- (1 0 1) Ti5Te4 surface (space group I4/m), 3.4 Å thick film: r²SCAN (remark: doubtful: the gap is so narrow that the bands may be crossed or inverted) calculated electronic band gap 0.11 eV
- Zr3C, (11-20)-cut slab, ~8 Å thick, outermost Zr replaced by Ta: HSE calculated electronic band gap 0.00 eV
- CsRbCdSnTe4 (space group I222): LC-ωPBE calculated electronic band gap 6.06 eV
- TaNbSnO6 (space group C2): PBEsol0+SOC calculated electronic band gap 3.40 eV
- ordered LiIn2BiSe0.5S1.5 (space group C2): BEEF-vdW calculated electronic band gap 0.00 eV
- Li4SiGeS6 (space group Cm): HSE calculated electronic band gap 2.39 eV
- (1 1 0) ZnSnBi2 surface (space group I-42d), 4.6 Å thick film: HSE calculated electronic band gap 0.73 eV
- (0 1 0) TaMo surface (space group C2/m), 4.5 Å thick film: HSE calculated electronic band gap 0.00 eV
- Sc2HfGa, (110) film, about 9 Å thick (on the ordered crystal's own axes): vdW-DF3-opt2 calculated electronic band gap 0.00 eV
- (11-20) Y4PtZn2Al surface (space group R-3m), 12.4 Å thick film: HSE calculated electronic band gap 0.00 eV
- 1T-TiTe2 (space group P-3m1): PBEsol+DMFT calculated electronic band gap 0.00 eV [experimental value: band gap 0 eV (metallic, no gap)]
- (1 1 0) Zr3Mn2Au surface (space group P4/mmm), 8.9 Å thick film: HSE calculated electronic band gap 0.00 eV
- (10-11) SrAg2Te2 surface (space group P-3m1), 7.1 Å thick film: HISS calculated electronic band gap 2.46 eV
- PdAuBi4 (space group P21/c), (001) surface, 10.2 Å film: HSE calculated electronic band gap 0.00 eV
- Ti5Ru4Al (space group P4/mmm): HISS calculated electronic band gap 0.00 eV
- AuCoF6 (space group P-1), sheet, 2 layers: HSE calculated electronic band gap 3.37 eV
- YAgSn, (10-10) film, about 8 Å thick, with Au for the outermost Ag: SOGGA calculated electronic band gap 0.00 eV
- orthorhombic TlBr, two-dimensional (2D) nanosheet, 2-layer slab: LDA calculated electronic band gap 2.31 eV [experimental value: bulk TlBr (CsCl type, Pm-3m): band gap 2.7 eV (approximate)]
- PtFeO2, (11-20) film, about 8 Å thick (on the ordered crystal's own axes), with Ni for the outermost Fe: HSE calculated electronic band gap 0.00 eV
- Sc3RhIn3Sn2 (space group P-62m): GGA-PBEsol calculated electronic band gap 0.00 eV
- SrMg2O3 (space group Immm), (010) surface, 4.1 Å film: r²SCAN calculated electronic band gap 3.64 eV
- Li2GeF6 (space group P4_2/mnm): r2SCAN+rVV10 calculated electronic band gap 7.26 eV
- Ag2Al (space group Cm), (010) surface, 8.7 Å film: HSE calculated electronic band gap 0.00 eV
- ScHfSn (space group P4/nmm): rev-vdW-DF2 calculated electronic band gap 0.00 eV
- CdH2F4 (space group Fddd): TPSSh calculated electronic band gap 6.22 eV
- (11-20) Ir2Cu3Al3 surface (space group P3m1), 10.4 Å thick film: HSE calculated electronic band gap 0.00 eV
- Rb2SrZn2S4 (space group C2/m): DD-r2SCANH calculated electronic band gap 4.07 eV
- (1 0 0) Ba2Sr2P2O surface (space group I4/mmm), 4.8 Å thick film: HSE calculated electronic band gap 1.13 eV
- Nb2MoSe6 (space group C2/m), two-dimensional (2D) nanosheet, 2-layer slab: v2-sregTM calculated electronic band gap 0.00 eV
- (10-10) Ti2Co3Ge surface (space group P6_3/mmc), 4.2 Å thick film: HSE calculated electronic band gap 0.00 eV
- Y3Pt2Ni, (110)-cut slab, film thickness ~12 Å, {110}-oriented with respect to the parent cubic axes, Au in place of the outermost Pt: HSE03 calculated electronic band gap 0.00 eV
- (11-20) KAsF6 surface (space group R-3m), 15.0 Å thick film: GGA-PBEsol calculated electronic band gap 5.30 eV